Computed values

1. yttrium orthoborate (R$\bar{3}$c): SevenNet-0 (machine-learned potential) lowest zone-center optical phonon frequency (negative if imaginary) -740.2 cm⁻¹
2. ZrNi$_{4}$Zn (F$\bar{4}$3m): PBEsol a 6.681 Å, ρ 8.717 g/cm^3, mean NN distance 2.488 Å, minimum first-shell coordination distance d$_{min}$ of Zr 2.771 Å, largest Zr–ligand distance in the first coordination shell 2.893 Å [expt.: a = 6.792 Å (powder, X-ray diffraction)]
3. Mo$_{2}$Ru$_{2}$NiSi$_{4}$ (P3m1): MACE-MPA-0 (machine-learned potential) (remark: doubtful: it relaxed to a cell whose proportions differ from the given one's by over 8%; without LO-TO splitting) highest Γ-point phonon frequency 301 cm⁻¹
4. Y4Al4Ge3Si (Amm2), +1% biaxial strain in the (001) plane: PBEsol cell volume per atom 19.9 Å^3/atom
5. WVO$_{4}$ (Cmmm): r2SCAN net magnetic moment μ 0.37 μ_B/atom
6. lithium zinc thiophosphate (I$\bar{4}$), biaxially strained by -1.5% in the (001) plane: LDA E(ε) − E(0) 0.882 meV per atom, average in-plane stress (σ$_{xx}$ + σ$_{yy}$)/2 (tensile > 0) -0.468 GPa
7. Ta$_{3}$NbN$_{4}$O$_{4}$ (Cm): r2SCAN a 13.09 Å, unit cell dimension b 3.862 Å, cell length c 6.741 Å, ρ 7.733 g/cm^3, mean NN distance 1.941 Å, lattice parameter β (conventional cell) 107.7 deg
8. CsCNS (Pnma), +1.2% shear deformation between [010] and [001]: r2SCAN+rVV10 CBM effective mass 0.86 m_e
9. CdZn$_{3}$S$_{2}$Se$_{2}$ (P3m1), under an applied pressure of 2 GPa: PBE a 3.968 Å, cell length c 13.20 Å, ρ 4.898 g/cm^3, mean NN distance 2.415 Å, minimum first-shell coordination distance d$_{min}$ of Cd 2.519 Å, largest Cd–ligand distance in the first coordination shell 2.582 Å
10. InAlPSb (Pmm2), biaxially strained by +1.5% in the (010) plane: r2SCAN cell volume per atom 27.8 Å^3/atom
11. YScTa$_{2}$O$_{8}$ (P2), (001) plane strained biaxially by +1.6%, remaining dimensions unchanged: HSEsol calculated band-gap energy 5.66 eV
12. Ti3MoCN (Imm2), +3% uniaxial strain along [010], other dimensions held: PBEsol density of states within about 0.2 eV of the Fermi energy 0.454 states/eV per atom, E(ε) − E(0) 12.37 meV per atom, uniaxial normal stress (compression negative) 10.45 GPa